{"compound": "MgCo6Si4Ge2", "space_group": "P3m1", "system": "+1% biaxial strain in the (0001) plane", "method": "optB86b-vdW", "DOS within ~0.4 eV of E_F [states/eV per atom]": 0.493}
{"compound": "FeCr2S4", "space_group": "Fd-3m", "system": "+2.4% uniaxial strain along [110]", "experimental value": "FeCr2S4 (Fd-3m): ordered moment 3.69 μB (for Fe, at 4 K, by neutron diffraction, on a powder)", "method": "r2SCAN", "DOS within ~0.4 eV of E_F [states/eV per atom]": 0.321, "spin polarisation in the vicinity of the Fermi level [%]": 96.80, "highest spin magnetic moment among all atomic sites [μ_B]": 3.084}
{"compound": "VMo3C2", "space_group": "Pc", "system": "biaxial ε_∥ = +1%, (001) plane", "method": "LDA", "DOS within ~0.4 eV of E_F [states/eV per atom]": 0.584}
{"compound": "Ti3TaSi8", "space_group": "Cm", "method": "r2SCAN", "DOS within ~0.4 eV of E_F [states/eV per atom]": 0.312}
{"compound": "Sn2SiGe3", "space_group": "Cm", "system": "[010] axis strained uniaxially by +1%", "method": "PBEsol", "DOS within ~0.4 eV of E_F [states/eV per atom]": 0.122, "E_strain [meV per atom]": 0.685, "uniaxial normal stress (compression negative) [GPa]": 0.916}
{"compound": "Ti4Ni3P8", "space_group": "P-4m2", "system": "biaxial ε_∥ = -2.4%, (001) plane", "method": "PBE", "DOS within ~0.4 eV of E_F [states/eV per atom]": 0.458, "E_strain [meV per atom]": 13.70, "mean in-plane stress (negative in compression) [GPa]": -6.333}
{"compound": "W2Nb2S7Se", "space_group": "Pm", "method": "PBE+D3(BJ)", "DOS within ~0.4 eV of E_F [states/eV per atom]": 0.445}
{"compound": "Sn2GeC", "space_group": "Pm", "method": "WC", "DOS within ~0.4 eV of E_F [states/eV per atom]": 0.322}
{"compound": "TiTaWN3", "space_group": "Pm", "system": "external pressure of 1.5 GPa", "method": "r2SCAN+rVV10", "DOS within ~0.4 eV of E_F [states/eV per atom]": 0.182}
{"compound": "Ag9Pd5", "space_group": "P3m1", "system": "lattice fixed to that of Ag9In5", "method": "vdW-DF-C09", "remark": "doubtful", "DOS within ~0.4 eV of E_F [states/eV per atom]": 0.668}
{"compound": "Y2HgP2Br2", "space_group": "R3m", "method": "LDA", "remark": "doubtful", "DOS within ~0.4 eV of E_F [states/eV per atom]": 0.146}
{"compound": "WMo6C7", "space_group": "P-6m2", "system": "at 2 GPa", "method": "PBEsol", "DOS within ~0.4 eV of E_F [states/eV per atom]": 0.215}
{"compound": "WMo3C4", "space_group": "P63/mmc", "system": "+2.4% biaxial strain in the (0001) plane, other dimensions held", "method": "PBEsol", "DOS within ~0.4 eV of E_F [states/eV per atom]": 0.370, "E_strain [meV per atom]": 28.25, "mean in-plane stress (negative in compression) [GPa]": 17.46}
{"compound": "TaW2Mo3C6", "space_group": "P3m1", "system": "+1.5% equibiaxial strain in (0001), other strain components zero", "method": "r2SCAN", "DOS within ~0.4 eV of E_F [states/eV per atom]": 0.280, "mean in-plane stress (negative in compression) [GPa]": 12.13}
{"compound": "Mo3ReS8", "space_group": "P-6m2", "system": "+1% uniaxial strain along [11-20]", "method": "PBE+D3(BJ)", "DOS within ~0.4 eV of E_F [states/eV per atom]": 0.258, "E_strain [meV per atom]": 0.895, "uniaxial normal stress (compression negative) [GPa]": 1.645}
{"compound": "LaPt2B", "space_group": "P6222", "system": "+4.5% biaxial strain in the (0001) plane", "method": "PBEsol", "DOS within ~0.4 eV of E_F [states/eV per atom]": 0.386}